compound  space group  case  functional  result
AgHgGaSe3  C2221  pH: 7, window: potential  a Pourbaix diagram (r²SCAN, with tabulated energies of ions and oxides)  Pourbaix decomposition energy at pH 7 and 0 V 0.00 eV atom⁻¹; fraction of non-O, non-H atoms dissolved or released as gas at pH 7 and 0 V 0.0 %; volume of O-bearing solid corrosion products normalized to the volume of material consumed (pH 7, 0 V) 0.0; cathodic stability limit in aqueous solution at pH 7 -0.02 V; upper edge of the electrochemical stability window in pH 7 aqueous electrolyte 0.20 V
lithium vanadium nitride LiVN2  I-42d  pH: 7  a Pourbaix diagram (r²SCAN, with tabulated energies of ions and oxides)  Pourbaix decomposition energy at pH 7 and 0 V 1.13 eV atom⁻¹; fraction of non-O, non-H atoms dissolved or released as gas at pH 7 and 0 V 75 %; volume of O-bearing solid corrosion products normalized to the volume of material consumed (pH 7, 0 V) 0.6